DFT results

1. TaNbAs2O10 (Pm), on the lattice of TaNbV2O10: GGA-PBEsol (remark: doubtful: the gap is so narrow that the bands may be crossed or inverted) computed energy gap 0.08 eV
2. monoclinic NaLaScNbO6 (C2/m): GGA-PBEsol (remark: doubtful) orientationally averaged effective hole mass (harmonic average) 1.082 m₀
3. hexagonal ordered Ge0.5Si0.5C (P6_3mc): PET-OMat-S+D3(BJ) (machine-learned potential) minimum optical phonon frequency ω_min at the Γ point (imaginary modes negative) 121.5 cm^-1
4. orthorhombic Fe3Co7 (Amm2), ε_biax = -1% in the (001) plane: EAM (force field) mean atomic volume 11.1 Å³/atom
5. tetragonal Cs3TiF7 (P4/mbm), ε_biax = +1.2% in the (001) plane: GGA-PBE (remark: doubtful) orientationally averaged effective hole mass (harmonic average) 3.394 m₀
6. rhombohedral ScY2InO6 (R3): LDA (remark: doubtful) orientationally averaged effective hole mass (harmonic average) 2.754 m₀
7. trigonal SbB5N6 (P3m1): GFN1-xTB (tight binding) mean density of states in a window of roughly ±0.4 eV centred on E_F 0.232 states/eV per atom
8. AuFeTe2 (Cm): SevenNet-0 (machine-learned potential) (remark: doubtful) formation energy per atom 0.00 eV per atom
9. rhombohedral ordered Si0.5Ge0.5 (R-3m), ε_biax = +3% in the (10-10) plane: PET-OMat-S (machine-learned potential) (remark: without LO-TO splitting) highest phonon wavenumber at q = 0 (without LO–TO splitting) 458 cm^-1; vs measured: Si0.5Ge0.5 (diamond-type random alloy, Fd-3m): highest zone-centre phonon 490 cm⁻¹ (film, 300 K, Raman scattering)
10. zinc blende GaSb, uniaxial [001] strain of -0.8%: PBE+D3 mean atomic volume 29.6 Å³/atom
11. cubic TaAl2 (Fm-3m): GGA-PBE mean atomic volume 20.5 Å³/atom
12. InGaAsSb (P3m1), -1.2% biaxial strain in the (0001) plane: MACE-MPA-0 (machine-learned potential) E_strain 2.560 meV per atom, ⟨σ_∥⟩ (tension positive) -1.136 GPa
13. AlOI (Pmmn): optB88-vdW mean atomic volume 20.0 Å³/atom
14. YNbPtZn (Pm): CHGNet 0.3.0 (machine-learned potential) (remark: doubtful: it relaxed to a cell whose proportions differ from the given one's by over 8%) mean atomic volume 19.7 Å³/atom
15. YSc2In3N6 (C2/m), +1.6% uniaxial strain along [010], other dimensions held: GGA-PBEsol E_strain 2.767 meV per atom, σ (uniaxial, tension positive) 4.660 GPa
16. rhombohedral MnFeCo3Pd3 (R-3m): WC mean density of states in a window of roughly ±0.2 eV centred on E_F 0.989 states/eV per atom, DOS spin polarization near E_F -49.29 %, largest local spin magnetic moment μ_spin 3.231 μB
17. Cd5Hg2SeTe6 (Imm2): PET-MAD-S 1.6+D3(BJ) (machine-learned potential) formation energy per atom -0.46 eV per atom
18. tetragonal ordered PbTe0.5S0.5 (P4/mmm): GGA-PBE length of lattice vector a 4.472 Å, c-axis length 6.329 Å, crystallographic density D_x 7.532 g/cc, mean nearest-neighbour distance 3.162 Å
19. Sn2GeSi (P-4m2), -1% uniaxial strain along [110]: PET-OMAD-S (machine-learned potential) E_strain 0.434 meV per atom, σ (uniaxial, tension positive) -0.494 GPa
20. CsCl-type PdCu: r²SCAN mean atomic volume 13.3 Å³/atom; vs measured: volume 13.34 Å³/atom (diffraction)
21. rhombohedral BAlNP (R3m): LDA (VWN) computed energy gap 0.69 eV
22. rhombohedral ordered Mg0.5Zn0.5O (R-3m): PBE0+D3(BJ) computed direct band gap 5.243 eV; vs measured: Mg0.5Zn0.5O (alloy, P63mc): band gap 4.5 eV (film)
23. orthorhombic ordered MoS0.5Te1.5 (Imm2), ε_biax = -1% in the (010) plane: r²SCAN+rVV10 mean atomic volume 23.7 Å³/atom
24. orthorhombic Ru3Ir (Pmm2): GGA-PBEsol mean atomic volume 13.5 Å³/atom